Within PBE, orthorhombic NbV (Cmmm) ([100], [001] shear strain component = +1.5%) is found to have an average nearest-neighbor distance ⟨d_NN⟩ of 2.652 angstrom, a shortest center-to-vertex distance in the V coordination polyhedron of 2.652 angstrom and a longest V bond length in the first coordination shell of 3.210 angstrom. Within RPBE, a sheet of SnSe is found to have a computed lowest direct bandgap of 1.363 eV. Within r2SCAN, In2O3 (Pbcn) is found to have an average volume per atom of 12.4 A^3/atom. In experiments on In2O3 (R-3c), the volume is 12.61 Å³/atom (diffraction). rhombohedral HfNb₄C₂N₃ (R3m) (+1.6% equibiaxial strain in (0001), other strain components zero) was studied in r2SCAN+rVV10, where its density of states N(E) averaged over approximately E_F ± 0.2 eV equals 0.347 states/eV per atom. Within PBE, trigonal EuZn₂PAs (P3m1) ([112̄0], [11̄00] shear strain component = +1.2%) is found to have an average nearest-neighbor distance ⟨d_NN⟩ of 2.597 angstrom, a shortest center-to-vertex distance in the As coordination polyhedron of 2.521 angstrom and a longest As bond length in the first coordination shell of 2.631 angstrom. Within PBE, rhombohedral TiTaC₂ (R3m) (-1% biaxial strain parallel to (0001)) is found to have a lattice parameter a of 3.352 angstrom, a cell parameter along the c axis of 16.70 angstrom, a volumetric mass density of 7.751 g cm⁻³, an average nearest-neighbor distance ⟨d_NN⟩ of 2.057 angstrom, a shortest center-to-vertex distance in the Ti coordination polyhedron of 2.047 angstrom and a longest Ti bond length in the first coordination shell of 2.090 angstrom. orthorhombic HfNiSb (Pnma) was studied in PBE, where its magnetic moment per atom equals 0.00 μ_B/atom. Within MACE-MPA-0 (machine-learned potential), Cd2SSe (P-4m2) (+1.5% biaxial strain in the (110) plane) is found to have an average volume per atom of 28.4 A^3/atom. SnTiN2 (R-3m) was studied in PBEsol, where its density of states N(E) averaged over approximately E_F ± 0.2 eV equals 0.175 states/eV per atom and its mean Fermi speed equals 2.875 10⁵ m/s. Within PBE+D3(BJ), hexagonal InBNAs (P6̄m2) is found to have a bulk modulus B of 62 GPa. Within PBEsol, tetragonal AgLi₂N (P4/mmm) is found to have an average volume per atom of 15.6 A^3/atom. Within PBE, a 2D sheet of vanadium disulfide is found to have a spin polarisation near the Fermi level of 0.73 % and a mean in-plane stiffness (2D Young's modulus) of 92.43 N/m. rhombohedral TiTaNb₂Ir₈ (R3m) (using the TiTaNb₂Co₈ cell parameters) was studied in PBEsol, where its density of states N(E) averaged over approximately E_F ± 0.4 eV equals 0.835 states/eV per atom. tetragonal Sr₂ZrTiO₆ (P4mm) was studied in PBEsol, where its average volume per atom equals 13.1 A^3/atom. NaSbO3 (Pm-3m) was studied in r2SCAN, where its volumetric mass density equals 5.390 g cm⁻³, its average nearest-neighbor distance ⟨d_NN⟩ equals 2.112 angstrom, its lattice parameter a equals 3.901 angstrom and its smallest separation between any sodium atom and another atom equals 2.759 angstrom. As measured, NaSbO3 (brizziite, R-3) has a density of 4.95 g/cm³ (calculated from X-ray cell). Within PBE, rhombohedral GaAlSb₂ (R3m) (remark: without LO-TO splitting) is found to have a top zone-centre optical mode of 310 1/cm.